[DFT-r2SCAN] Cs2SnCl4I2 (I4/mmm): calculated E_gap = 1.70 eV
[DFT-PBEsol] C54 TiSi2 (Fddd), +2% biaxial strain in the (010) plane, other dimensions held: electron-phonon resistivity at 300 K = 12.6 micro-ohm cm [experimental value: unstrained TiSi2 (Fddd): resistivity = 17 μΩ cm]
[WC] Cs2CoCl5F (#107) (remark: doubtful: it includes the strain energy of another functional's geometry): enthalpy of mixing ΔH_mix from the Fm-3m end members Cs2CoF6 and Cs2CoCl6 = 13.59 meV per atom
[TPSS] Ti2PtNiGe2 (#160): E_f = -0.72 eV per atom
[DFT-PBEsol] Ca2SiO4 (P21/m): V/N = 13.0 A^3/atom [experimental value: Ca2SiO4 (P21/c): volume = 12.24 Å³/atom (diffraction)]
[r2SCAN+D3(BJ)] ZrSnS3Se (#156): ω_max(Γ) of the simulation cell = 342.3 cm-1
[DFT-PBEsol] In5Al3P8 (#8), in the In5Al3As8 lattice: calculated E_gap = 0.70 eV
[DFT-HSE06] L12 TiPd3, +2% isotropic strain within the (001) plane: V/N = 14.9 A^3/atom [experimental value: unstrained TiPd3 (Pm-3m): volume = 13.94 Å³/atom (diffraction)]